Calculated properties

- InAl3P2As2 (space group P-4m2): mTASK calculated smallest direct gap 2.478 eV
- KBaBO₃ (space group C2/m, no. 12): HSE06 hybrid DFT calculated smallest direct gap 5.253 eV
- indium monotelluride (space group R3̄m, no. 166), (0001)-plane biaxial strain: -2.4%, cell clamped out of plane: HSE06+D3(BJ) calculated smallest direct gap 1.346 eV [measured: unstrained InTe (tetragonal TlSe-type, I4/mcm): band gap 0.4 eV (77 K, scanning tunnelling spectroscopy)]
- delafossite CuInO2 (space group R-3m), +1.5% uniaxial strain along [11-20], other dimensions held: HISS calculated smallest direct gap 3.614 eV, energy relative to the unstrained cell 1.974 meV/atom, uniaxial stress, positive in tension 3.076 GPa
- tricopper arsenide (space group Pm3̄m, no. 221): PBEsol+D3(BJ) calculated smallest direct gap 2.075 eV
- InSbTeO₆ (space group P312, no. 149): r2SCAN meta-GGA (remark: doubtful: two programs disagree under PBEsol) calculated smallest direct gap 1.293 eV
- Rb4ClBr3 (space group Pm-3m), -1.2% uniaxial strain along [110]: GGA-PBEsol calculated smallest direct gap 4.344 eV
- SP2O6F2 (space group P-3): DD-r²SCANH calculated smallest direct gap 6.239 eV
- zinc blende boron phosphide, -2.4% axial strain along [001] at fixed cross-section: SCAN0 calculated smallest direct gap 5.064 eV, energy relative to the unstrained cell 8.266 meV/atom, uniaxial stress, positive in tension -9.510 GPa [measured: BP (F-43m): smallest direct gap 4.25 eV (film, photo- and electroreflectance)]
- lead tetrachloride (space group I4̄2m, no. 121): sX-LDA calculated smallest direct gap 2.671 eV
- cubic sodium thioantimonate: r²SCANh calculated smallest direct gap 3.172 eV
- CdHgSTe (space group Pmm2, no. 25), +1.6% (001) biaxial strain: HSE06 hybrid DFT calculated smallest direct gap 0.356 eV
- tetradymite (Bi2Te2S) (space group R-3m), +3.6% shear strain between [11-20] and [0001]: BEEF-vdW calculated smallest direct gap 0.566 eV [measured: unstrained Bi2Te2S (R-3m): band gap 0.22 eV (polycrystal, from the Seebeck coefficient against temperature)]
- Na₂CuNbS₄ (space group I4̄2m, no. 121): GW (G0W0 from HSE06) calculated smallest direct gap 2.540 eV
- Na₂TlInBr₄ (space group P2/m, no. 10): r²SCAN+rVV10 calculated smallest direct gap 3.021 eV
- Re₄S₄Te₃Se (space group R3m, no. 160), (0001)-plane biaxial strain: +1%, cell clamped out of plane: r2SCAN meta-GGA (remark: doubtful: the gap is so narrow that the bands may be crossed or inverted) calculated smallest direct gap 0.665 eV